DFT results

1. SrMgCu2As2 (P-3m1): r2SCAN cell volume per atom 19.1 Å3/atom
2. RbNaZnS2 (C2/c): r2SCAN cell volume per atom 25.4 Å3/atom
3. Nb2Cu (P63/mmc): LDA cell volume per atom 15.4 Å3/atom
4. Hf6CoGa2 (P-62m), at 16 GPa: PET-OMat-S (machine-learned potential) cell volume per atom 17.2 Å3/atom
5. Li8Sn (I4/mmm): r2SCAN cell volume per atom 19.3 Å3/atom
6. ScFeC2 (Amm2), +1.6% biaxial strain in the (001) plane: r2SCAN (remark: doubtful) cell volume per atom 10.8 Å3/atom
7. Zr2TiS6 (P-31m): r2SCAN+rVV10 cell volume per atom 21.7 Å3/atom
8. FeCo2Ge (P4/mmm), -0.8% biaxial strain in the (001) plane: MACE-MPA-0 (machine-learned potential) cell volume per atom 11.7 Å3/atom
9. C6H3Cl3 (C2/c): r2SCAN+D3(BJ) cell volume per atom 14.5 Å3/atom
10. TiTaRe3 (Fmm2): r2SCAN cell volume per atom 15.5 Å3/atom
11. Ag2PbSnO4 (P-6m2): PBEsol cell volume per atom 16.4 Å3/atom
12. hexagonal WC, +2.4% uniaxial strain along [1-100]: LDA cell volume per atom 10.3 Å3/atom; vs lab value: unstrained WC (P-6m2): volume = 10.38 Å³/atom (300 K, diffraction)